Simulation summary

Calculations on the (110) surface of K4PtNiH4 in P4/mmm (5.7 Å film) with HSEsol yield a theoretical energy gap of 1.2 eV.
Calculations on HfO2 in P42/nmc with MACE-MPA-0+D3(BJ) (machine-learned potential) yield a ΔE_f of -3.8 eV atom⁻¹. Measurements on HfO2 (monoclinic, P21/c) find a formation enthalpy of -1113 kJ/mol (298 K).
Calculations on Zn_In in body-centered tetragonal indium (1 of 27 replaced) with r2SCAN yield a ΔE_sub of 0.5 eV.
With r2SCAN, we obtain for Ni3Al in Fm-3m a density of electronic states g(E) within roughly 0.4 eV on either side of the Fermi level of 0.836 states/eV per atom.
Calculations on neutral Te_S (site 2 of 3) in Ge6 S3 Se2 Te1 in P3m1 (36-atom simulation cell, with respect to the elemental phases) with PBEsol yield a defect formation energy of 0.7 eV.
With MACE-MPA-0 (machine-learned potential), we obtain for a (010) slab of Ag2 Ba1 Hf1 O4 in C2/m (thickness t = 6.8 Å) a surface energy of 0.3 J/m2.
With PBEsol, we obtain for La4SO3Te2 in C222 a highest phonon frequency at q = 0 for the cell used in the calculation of 458.8 1/cm, a ΔH_mix relative to La2O2Te (I4/mmm) and La2S2Te (I4/mmm) of 110.4 meV/atom and a hole effective mass (harmonic mean over directions) of 0.601 m_0.
Calculations on Br substituting for Te (next to 3 Ta) in TaMoSe2Te2 in P3m1 (1 in 8) with PET-OMAD-S (machine-learned potential) (remark: doubtful: it includes the strain energy of another functional's geometry) yield a ΔE_sub of -0.9 eV.
Calculations on a (0001) slab of Mn3 Sn1 in P63/mmc (thickness t = 8.5 Å) with PBEsol yield a net spin moment of 1.6 μB/atom.
Calculations on lithium selenate (Li2SeO4) in P21/c with PBE (remark: doubtful: it includes the strain energy of another functional's geometry) yield a ΔE_f of -1.2 eV atom⁻¹. As measured, Li2SeO4 (R-3) has a formation enthalpy of -1127.7 kJ/mol (single crystal, 298.15 K, solution calorimetry).
Calculations on a (100) film of PdSi (about 11 Å thick) with PBE yield an a-axis length of 3.466 Å, a unit cell dimension b of 6.200 Å, a mean NN distance of 2.432 Å and a thickness between the outermost atoms of 10.15 Å.
Calculations on MgCdZnO3 in P3m1 with MACE-MPA-0 (machine-learned potential) yield a wavenumber of the lowest-lying optical phonon at the Brillouin zone centre (negative if imaginary) of 53.58 1/cm.
With PBEsol, we obtain for neutral S_Pt in tetragonal platinum(II) sulfide ((001)-oriented, in-plane biaxial strain of -0.75%, supercell size 32 atoms) a mean outward relaxation of the nearest neighbours around the defect of 0.035 Å and a greatest distance moved by any host atom of 0.051 Å.
Calculations on Ga1 S1 Se1 Tl1 in P3m1 with SevenNet-0+D3(BJ) (machine-learned potential) yield a wavenumber of the lowest-lying optical phonon at the Brillouin zone centre (negative if imaginary) of 15.65 1/cm.
Calculations on a 2D sheet of Mo1 S2 Se2 W1 in Pm (2-layer) with PBE+D3(BJ) yield an electron affinity of 3.9 eV.
With PBE, we obtain for Na2BiSbO6 in R3 a ΔE_f of -1.4 eV atom⁻¹.
Calculations on a 2D sheet of Hf2 S2 Se4 Zr1 in Cm (number of layers: 1) with TPSS (remark: doubtful: it includes the strain energy of another functional's geometry) yield a ΔE_f of -1.5 eV atom⁻¹.
With GFN1-xTB (tight binding), we obtain for Si10C8SnGe in P1 (remark: doubtful: so small a gap may close between the k-points) a theoretical energy gap of 0.0 eV.
With GFN1-xTB (tight binding), we obtain for 3R-molybdenum disulfide in R3m (remark: doubtful: it relaxed to a cell whose proportions differ from the given one's by over 8%) a mean atomic volume of 18 Å3/atom. Measurements on it find a volume of 17.61 Å³/atom (diffraction).
Calculations on a (11-20) slab of Al1 Ga1 O3 in R-3 (thickness t = 4.9 Å) with PBEsol yield an ionization potential (IP) of 6.8 eV.
Calculations on a neutral Mo-on-Se antisite (site 2 of 4) in TaMo3S4Se4 in P3m1 (36-atom cell, from the pure elements) with optB88-vdW (remark: doubtful: it includes the strain energy of another functional's geometry) yield a defect formation energy of 4.0 eV.
Calculations on neutral V_Y in β-yttrium disilicate (33-atom simulation cell, with respect to the elemental phases) with SevenNet-l3i5+D3(BJ) (machine-learned potential) yield a defect formation energy of 14.8 eV.
With r2SCAN, we obtain for Zr_Hf in C1 Hf2 N4 Ti3 in R-3m (x_Zr = 25%) an a-axis length of 3.116 Å, a lattice constant c of 37.78 Å, a mean distance between the dopant and its 6 nearest neighbours of 2.282 Å and a volumetric strain based on volume per atom of 0.529 %.
With PBE, we obtain for the (100) surface of ZrGe in Pnma (7.1 Å film) a work function φ of 2.8 eV.
With LDA, we obtain for a neutral N interstitial in gamma-MoC in P-6m2 (36-atom cell, Mo-rich) (remark: doubtful: it includes the strain energy of another functional's geometry) a defect formation energy of 2.1 eV.
Calculations on Co4 Ir1 Ni2 Pt1 Si8 in Cm with GFN1-xTB (tight binding) yield a highest phonon frequency at q = 0 for the cell used in the calculation of 406.2 1/cm and a ΔH_mix relative to Co2PtNiSi4 (Pm) and Co2IrNiSi4 (Pm) of -1.214 meV/atom.
Calculations on a (010) slab of Cd3 Se1 Te2 in Imm2 (thickness t = 13.5 Å) with HSE06@PBE yield a theoretical lowest direct band-gap energy E_dir of 1.734 eV.
With MACE-MPA-0 (machine-learned potential), we obtain for a (11-20) slab of Co2 Fe1 Ni4 in R-3m (thickness t = 4.9 Å) a surface energy of 2.5 J/m2.
With PET-MAD-S 1.6+D3(BJ) (machine-learned potential), we obtain for a 2D sheet of beta-gallium(II) sulfide (3-layer) a cleavage energy of 0.3 J/m2.
With HSEsol, we obtain for a 2D sheet of S8 Sn1 Ti1 Zr2 an electron affinity of 5.5 eV.
With LDA, we obtain for the (010) surface of TiMo2S4 in C2/m (6.3 Å film) a work function φ of 5.0 eV.
With LDA, we obtain for Ge1 Sb4 Se8 Sn1 in C2/m a theoretical energy gap of 0.0 eV.